CCaV (space group P4/nmm)
functional: DFT-r2SCAN
formation energy: -0.23 eV atom⁻¹

Si3Sn (space group P63/mmc)
functional: DFT-r2SCAN
formation energy: 0.15 eV atom⁻¹

InN4NbW (space group P4/nmm)
functional: DFT-r2SCAN
magnetization M: 0.00 μB/atom

praseodymium trihydride (PrH3) (space group Pnnm), (011) face
functional: DFT-PBEsol
remark: 4f levels left out
ionization energy: 4.30 eV

FeZnGa (space group P-3m1)
functional: DFT-r2SCAN
cell volume per atom: 13.4 Å³/atom

V2AsSe (space group P-6m2)
functional: DFT-r2SCAN
maximum local magnetic moment: 1.97 Bohr magnetons
μ_0M: 0.00 T
min(E_non-FM) − E_FM: -131 meV per magnetic atom

AlCo2Ge2Mn (space group P-3m1)
functional: DFT-r2SCAN
cell volume per atom: 13.1 Å³/atom

TaRh3Ge3 (space group Ia-3d)
functional: DFT-r2SCAN
formation energy: -0.24 eV atom⁻¹

LaO6Y3 (space group P1), without spin polarization
functional: r2SCAN+rVV10
formation energy: -3.74 eV atom⁻¹

Mo7S8 (space group P-1)
functional: DFT-r2SCAN
formation energy: -0.72 eV atom⁻¹

CeO6Si2 (space group P-31m)
functional: DFT-r2SCAN
formation energy: -3.14 eV atom⁻¹

FeSc2Al2O6N (space group P63mc)
functional: r2SCAN+U
cell volume per atom: 10.6 Å³/atom

SiSrZr (space group P21/m)
functional: DFT-r2SCAN
remark: the magnetic order is undecided
magnetization M: 0.02 μB/atom

Cm (space group P63/mmc)
functional: DFT-r2SCAN
bulk modulus: 35 GPa

CrRhV4 (space group P-4m2)
functional: DFT-r2SCAN
magnetization M: 0.00 μB/atom

Co2Ge3S8 (space group P-4)
functional: DFT-HSE06
calculated E_g: 2.75 eV

antiperovskite Rb3AuO (space group Pm-3m)
functional: AFQMC on the volume (with the RPA's size correction and r2SCAN's curve)
volume from auxiliary-field quantum Monte Carlo: 33.17 Å³/atom
bulk modulus K calculated with AFQMC: 18 GPa
measured: volume = 33.29 Å³/atom (diffraction)

BaI6Ru (space group Pmma)
functional: DFT-r2SCAN
cell volume per atom: 44.7 Å³/atom

O3SrV (space group R-3m)
functional: DFT-r2SCAN
maximum local magnetic moment: 0.81 Bohr magnetons
μ_0M: 0.00 T
absolute spin polarisation at the Fermi level: 0.00 %
min(E_non-FM) − E_FM: -5 meV per magnetic atom

HfVFeC (space group P4mm)
functional: DFT-r2SCAN
remark: the magnetic order is undecided
maximum local magnetic moment: 2.70 Bohr magnetons
μ_0M: 0.15 T
absolute spin polarisation at the Fermi level: 6 %

copper stannate (CuSnO3) (space group Cc)
functional: r2SCAN+U
ρ: 6.84 g/cm3
energy relative to competing phases: 93 meV/atom

BBaO4Y (space group Pnma)
functional: DFT-r2SCAN
magnetization M: 0.00 μB/atom

GeSe3Tl (space group P1)
functional: DFT-r2SCAN
magnetization M: 0.00 μB/atom

Fr4HgSb2 (space group R-3m)
functional: G0W0 with spin-orbit coupling
calculated E_g: 1.26 eV